Compound	Space group	Case	Theory	Remark	Result	experiment
LiTiIO6	R-3	-	r2SCAN+rVV10	-	theoretical band gap Eg 2.8 eV	-
TiV₂ZnC₂	P6₃/mmc, no. 194	compare: mixture	PBEsol against the same mixture relaxed again	-	formation energy with respect to competing phases (PBEsol) 8 meV atom⁻¹	-
Na₂AgAs	Pnma, no. 62	-	HSE06 hybrid DFT	-	theoretical band gap Eg 1.4 eV	-
Na₂PdPtIn	Imm2, no. 44	-	r2SCAN+rVV10	with spin-orbit coupling	signed distance to the hull of all other phases (positive above) 97 meV atom⁻¹	-
CaMg3O4	Cmmm	-	r2SCAN meta-GGA	-	modulus of rigidity (G) 108 GPa; Young's modulus of elasticity 262 GPa	-
Mn₂FeAl₄Si₂	I4/mmm, no. 139	-	r2SCAN meta-GGA	-	atomic volume 12 A^3/atom	-
Nd2(C2H10N2)(SO4)4	P-1	-	r2SCAN+D4	-	mass density 3.29 g cm⁻³; signed distance to the hull of all other phases (positive above) 51 meV atom⁻¹	-
SrB₂O₄ (strontium metaborate)	Pbcn, no. 60	-	HSE06 hybrid DFT	-	atomic volume 12 A^3/atom	volume 12.26 Å³/atom (293 K, diffraction)
Ti₂FeAl₃	P6₃/mmc, no. 194	-	r2SCAN meta-GGA	-	average energy of a set of vacancies 2.03 eV	-
BaIrSn₂Ge	I4mm, no. 107	-	r2SCAN meta-GGA	-	incompressibility 73 GPa	-
In₂WO₆	P321, no. 150	(303̄2) surface	r2SCAN meta-GGA	-	surface energy 1.1 J m-2	-
Tl₂Ti₄O₉	P1̄, no. 2	-	r2SCAN+rVV10	-	modulus of rigidity (G) 35 GPa; Young's modulus of elasticity 90 GPa	-
SiO2	C2/m	-	r2SCAN+rVV10	with most of the surface rearranged	average surface energy γ_avg of the Wulff particle 0.63 J m-2; Wulff area fraction of the main facet family 65 %; flatness of the equilibrium crystal habit 3.23; elongation of the crystal's equilibrium form 1.4; energy of formation of a 5 nm nanocrystal -2.888 eV/atom	SiO2 (amorphous): mean surface energy 0.26 J/m² (296 K, total surface energy, anhydrous, heat of solution)
Ti5SiSb3	Pnma	-	r2SCAN meta-GGA	-	atomic volume 19 A^3/atom	-
Cd16Ge16AsN31	P1	-	r2SCANh	-	E_f -0.1 eV/atom	-
ErMgNi	P-62m	-	r2SCAN meta-GGA	4f levels left out	theoretical band gap Eg 0.0 eV	-